Simulation summary

Experiment gives K2Te (Fm-3m) a volume of 46.50 Å³/atom (diffraction). Within r²SCAN, potassium telluride in Fm3̄m is found to have a mean atomic volume of 45.7 A^3/atom.
When unstrained BaSe (NaCl type, Fm-3m) is measured, the smallest direct gap is 3.66 eV (single crystal, 2 K, direct gap at X point). Within HSE06@PBE, rocksalt barium selenide (+1% (001) biaxial strain, out-of-plane dimension fixed) is found to have a computed smallest valence-to-conduction band gap at the same k-point of 2.974 eV.
In experiments on MgGeP2 (sphalerite, F-43m), the density is 2.92 g/cm³ (298 K, X-ray). Within r²SCAN, magnesium germanium phosphide in P3m1 is found to have a density ρ of 2.935 g/cm3, a mean nearest-neighbour distance of 2.337 Å, a unit cell dimension a of 3.956 Å and a c-axis lattice parameter of 6.632 Å.
When unstrained AuIn2 (Fm-3m) is measured, the resistivity is 8 μΩ cm (295 K, quoted from Jan et al.) and the resistivity is 6.3 μΩ cm (273 K). AuIn2 in Fm-3m (+0.5% uniaxial strain along [001]) was studied in r²SCAN, where its ab-plane electron-phonon resistivity at 300 K equals 7.972 μΩ-cm, its ρ_c (phonon-limited, 300 K) equals 7.845 μΩ-cm, its EPC constant λ equals 0.413 and its electron mean free path at 300 K equals 15.01 nm.
Experimentally, LiNO3 (R-3c) has a density of 2.38 g/cm³ (298 K) and a = 4.68, c = 15.23 Å (G0_1 type). lithium nitrate in R3̄c was studied in PBEsol, where its density ρ equals 2.424 g/cm3, its mean nearest-neighbour distance equals 1.435 Å, its unit cell dimension a equals 4.688 Å, its c-axis lattice parameter equals 14.89 Å and its average nearest-neighbor distance around Li (CN = 6) equals 2.132 Å.
tantalum molybdenum carbide (TaMoC₂) in P6̄m2 was studied in SevenNet-l3i5 (machine-learned potential), where its VRH shear modulus G equals 154.0 GPa, its VRH Young's modulus equals 390.4 GPa, its c11 equals 471.4 GPa, its c12 equals 190.9 GPa, its c13 equals 140.8 GPa and its c33 equals 643.8 GPa.
In experiments on NbRu2Al (Fm-3m) at ambient pressure, the volume is 14.43 Å³/atom (diffraction). Within PET-OMAD-S (machine-learned potential), Heusler NbRu₂Al (12 GPa) is found to have a mean atomic volume of 13.7 A^3/atom.
Within PBEsol, magnesium mercury telluride (MgHg₂Te₃) in P3m1 is found to have a density ρ of 6.536 g/cm3, a mean nearest-neighbour distance of 2.806 Å, a unit cell dimension a of 4.604 Å, a c-axis lattice parameter of 11.19 Å and an average distance from the Hg site to its 4 nearest neighbors of 2.822 Å.
Within PBEsol, magnesium nickel boride (Mg₂Ni₃B) in R3̄m (same cell size and shape as Mg₂Ni₃P) is found to have a ρ_0λ along c of 8.441 10⁻¹⁶ Ω m².
tantalum hafnium carbide (TaHf₂C₃) in P3̄m1 (same cell size and shape as TaNb₂C₃) was studied in r²SCAN, where its ρ_0λ along c equals 13.76 10⁻¹⁶ Ω m².
Measurements on unstrained ZnSe (F-43m) find an electron mass of 0.16 m_e (zone-centre band edge, estimated for 0 K). zincblende zinc selenide (+1% strain applied along the [001] axis) was studied in PBE, where its m_e* equals 0.08 m_0.
Within LDA, indium aluminum nitride (InAl₂N₃) in I4̄m2 ((001) in-plane biaxial strain of -4.5%) is found to have a m_e* of 0.23 m_0.